DFT results

* monoclinic K₂Mo₃O₁₀ (space group C2/c, no. 15): DFT (LDA) cell volume per atom 14.9 Å3/atom [experimental value: volume 16.02 Å³/atom (diffraction)]
* jeppeite (K₂Ti₆O₁₃): optB88-vdW cell volume per atom 12.8 Å3/atom [experimental value: volume 12.73 Å³/atom (diffraction)]
* tetragonal Cs₂PdSe₈ (space group I4₁/acd, no. 142): hybrid DFT (HSE06) cell volume per atom 35.6 Å3/atom
* hexagonal Lu₅In₃ (space group P6₃/mcm, no. 193): PBE+D3 cell volume per atom 26.2 Å3/atom
* cubic LuN (space group Fm-3m, no. 225): r²SCAN+D3 cell volume per atom 13.2 Å3/atom [experimental value: volume 13.53 Å³/atom (diffraction)]
* C14 HfAl2 (space group P63/mmc): optB86b-vdW cell volume per atom 17.1 Å3/atom
* CuFeSe2 (space group P-42m): RPBE cell volume per atom 23.0 Å3/atom [experimental value: CuFeSe2 (P-42c): volume 21.12 Å³/atom (diffraction)]
* trigonal RbFeMo₂O₈ (space group P-3m1, no. 164): PBE0 cell volume per atom 18.0 Å3/atom
* diaoyudaoite (NaAl₁₁O₁₇): LAK cell volume per atom 10.6 Å3/atom [experimental value: volume 10.53 Å³/atom (diffraction)]
* zircon DyVO₄: r²SCAN+D4 cell volume per atom 13.2 Å3/atom [experimental value: volume 13.34 Å³/atom (diffraction)]
* β-FeB (space group Pnma): LAK cell volume per atom 8.8 Å3/atom [experimental value: volume 8.23 Å³/atom (300 K, diffraction)]
* monoclinic NbF₅ (space group C2/m, no. 12): hybrid DFT (HSE06) (remark: it relaxed far from the starting structure) cell volume per atom 19.1 Å3/atom [experimental value: volume 14.72 Å³/atom (diffraction)]
* sellaite (MgF₂): SCAN cell volume per atom 10.7 Å3/atom [experimental value: volume 10.87 Å³/atom (diffraction)]
* hexagonal Lu₅Sn₃ (space group P6₃/mcm, no. 193): PBE0 cell volume per atom 26.5 Å3/atom
* monoclinic Sm₂Mn₃Sb₄S₁₂ (space group C2/m, no. 12): DFT (PBEsol) cell volume per atom 20.8 Å3/atom [experimental value: volume 22.05 Å³/atom (293 K, diffraction)]
* tetragonal Ba₄Ga₄SnSe₁₂ (space group P-42₁c, no. 114): r²SCAN0 cell volume per atom 29.3 Å3/atom [experimental value: volume 28.69 Å³/atom (153 K, diffraction)]
* Ba₂YCu₄O₈ (Y124): B3LYP cell volume per atom 14.1 Å3/atom [experimental value: volume 13.47 Å³/atom (diffraction)]
* C15 NbCo₂: r²SCAN+rVV10 cell volume per atom 12.9 Å3/atom [experimental value: volume 12.95 Å³/atom (diffraction)]
* tetragonal TmAu₂ (space group I4/mmm, no. 139): vdW-DF-cx cell volume per atom 19.6 Å3/atom [experimental value: volume 19.69 Å³/atom (diffraction)]
* monoclinic MgGa₂S₄ (space group C2/c, no. 15): DFT (r2SCAN) cell volume per atom 21.1 Å3/atom [experimental value: volume 20.81 Å³/atom (diffraction)]
* orthorhombic EuCdGeSe₄ (space group Ama2, no. 40): r²SCAN+rVV10 cell volume per atom 26.8 Å3/atom
* Rb3Sb2Br9 (space group P-3m1): AM05 cell volume per atom 38.4 Å3/atom [experimental value: volume 37.89 Å³/atom (diffraction)]
* orthorhombic ZnGeN2 (space group Pna21): r²SCANh cell volume per atom 11.3 Å3/atom [experimental value: volume 11.40 Å³/atom (diffraction)]
* rhombohedral CsGeCl₃: optB86b-vdW cell volume per atom 30.7 Å3/atom